Calculated properties

BEEF-vdW gives Ba2N2H [C2/c] (biaxial ε∥ = +2%, (001) plane) an average volume per atom of 22.1 A^3/atom. r2SCAN meta-GGA gives MoHf2VC4 [Pmmm] an average volume per atom of 11.1 A^3/atom. HSE06 hybrid DFT predicts that Al3Ga2InSb6 [P3m1] (pressure: 3 GPa) has an average volume per atom of 28.6 A^3/atom. r2SCAN meta-GGA gives InMo4GeC2 [P-6m2] an average volume per atom of 14.0 A^3/atom. r²SCAN+D3(BJ) gives Ga3Ru2 [I4/mmm] an average volume per atom of 13.6 A^3/atom. PET-OMat-S (machine-learned potential) predicts that SnAl2Rh2 [P-3m1] has an average volume per atom of 17.2 A^3/atom. DFT (PBEsol) gives rock-salt SnP [Fm-3m] an average volume per atom of 21.0 A^3/atom. DFT (PBEsol) predicts that L12 AlPt3 (-0.75% strain applied along the [111] axis) has an average volume per atom of 14.5 A^3/atom. PBEsol+D3 predicts that BBr3 [P63/m] (pressure: 2 GPa) has an average volume per atom of 24.7 A^3/atom. Experimentally, BBr3 (P63/m) at ambient pressure has a volume of 30.65 Å³/atom (diffraction). PET-OMat-S (machine-learned potential) predicts that BaCN2 [R-3m] (biaxial ε∥ = +1%, (0001) plane) has an average volume per atom of 21.3 A^3/atom. DFT (PBEsol) predicts that PbSi2CGe2 [P3m1] has an average volume per atom of 20.2 A^3/atom. vdW-DF gives LaRhAl5 [P4/mmm] an average volume per atom of 20.5 A^3/atom. MS1 gives PtIr [P4/nmm] an average volume per atom of 14.3 A^3/atom. r2SCAN meta-GGA predicts that HfSc2BaO6 [R3] has an average volume per atom of 13.4 A^3/atom. SG4 predicts that YNiC2 [Amm2] has an average volume per atom of 11.8 A^3/atom. DFT (PBEsol) predicts that Hf4N [Pm-3m] has an average volume per atom of 17.7 A^3/atom.